DFT results

As measured, InAs0.6Sb0.4 (random alloy without CuPt ordering, F-43m) has a band gap of 0.12 eV (film, 13 K, photoluminescence). ordered InAs0.6Sb0.4 (C2/m) was studied in HISS+SOC, where its calculated band-gap energy equals 0.00 eV.
Within r2SCAN+SOC, the neutral Zn vacancy in TaPd9Zn2 (P4/mmm) (48-site supercell, all Δμ = 0 relative to the elemental phases) (remark: doubtful: it includes the strain energy of another functional's geometry) is found to have a defect formation enthalpy ΔH_f of 2.60 eV.